Simulation summary

compound & space group & case & method & V/N [Å³ per atom] & experiment \\
\hline
tetragonal LaOBiTe$_{2}$ & P4/nmm & - & r2SCAN+rVV10 & 29.0 & - \\
orthorhombic AuAg$_{2}$Sb$_{3}$ (gold silver antimonide) & Fmm2 & - & DFT-PBE & 23.1 & - \\
orthorhombic Si$_{2}$GeO$_{6}$ & C222 & under 20 GPa & DFT-PBE & 10.3 & - \\
hexagonal MoC$_{2}$ (molybdenum carbide) & P6$_{2}$22 & - & PET-OMAD-S (machine-learned potential) & 8.6 & - \\
tetragonal KScHf$_{2}$O$_{6}$ (potassium scandium hafnium oxide) & P4/mmm & - & DFT-PBEsol & 13.0 & - \\
Co2NiAg & P3m1 & +0.5% uniaxial strain along [0001] & EAM (force field) & 12.8 & - \\
HgZnSnS4 & I-4 & - & DFT-PBEsol & 23.7 & - \\
Ni2Si3 & P-3m1 & - & PET-OMAD-S (machine-learned potential) & 12.4 & - \\
trigonal YSc$_{5}$N$_{6}$ (yttrium scandium nitride) & P-3m1 & (0001) biaxial strain, ε = -1.2% & PET-OMAD-S (machine-learned potential) & 11.4 & - \\
tetragonal RbCuAlN$_{2}$ (rubidium copper aluminum nitride) & P-4m2 & (001) biaxial strain, ε = +1.5% & DFT-PBEsol & 16.9 & - \\
cubic Sn$_{2}$ZrTiO$_{6}$ (tin zirconium titanium oxide) & Fm-3m & - & DFT-PBEsol & 12.9 & - \\
cubic perovskite SrSnO$_{3}$ & - & under 2.5 GPa & DFT (LDA) & 13.0 & SrSnO3 (Pnma) at ambient pressure: volume = 13.13 Å³/atom (diffraction) \\
tetragonal In$_{3}$GaSe$_{4}$ (indium gallium selenide) & I-42m & [001] axis strained uniaxially by -0.75% & PET-OMAD-S (machine-learned potential) & 25.5 & - \\
willemite-II Si3N4 & I-43d & +2% uniaxial strain along [111] & DFT-r2SCAN & 9.7 & unstrained Si3N4 (P63/m): volume = 10.39 Å³/atom (150 K, diffraction) \\
orthorhombic SiO$_{2}$ & Pna2$_{1}$ & - & PET-OMAD-S (machine-learned potential) & 15.2 & SiO2 (P3121): volume = 12.58 Å³/atom (diffraction) \\
tetragonal Bi$_{2}$VAsO$_{8}$ & I-4 & (110) biaxial strain, ε = +1.6% & DFT-PBE & 13.4 & - \\